{"formula": "CuBiSeO", "sg": "P4/nmm", "case": "at 12 GPa", "xc": "PBEsol", "atomic volume [Å³ per atom]": 15.2}
{"formula": "ordered InP0.75Sb0.25", "sg": "Amm2", "case": "(100) in-plane biaxial strain of +1.5%", "xc": "SOGGA", "atomic volume [Å³ per atom]": 27.8}
{"formula": "r-BN", "sg": "R3m", "case": "(0001) in-plane biaxial strain of +1.5%", "xc": "GFN1-xTB (tight binding)", "atomic volume [Å³ per atom]": 9.5, "lab value": "unstrained BN (F-43m): volume = 5.91 Å³/atom (diffraction)"}
{"formula": "silver nickel tin sulfide Ag2NiSnS4", "sg": "Fmm2", "xc": "BEEF-vdW", "atomic volume [Å³ per atom]": 23.2}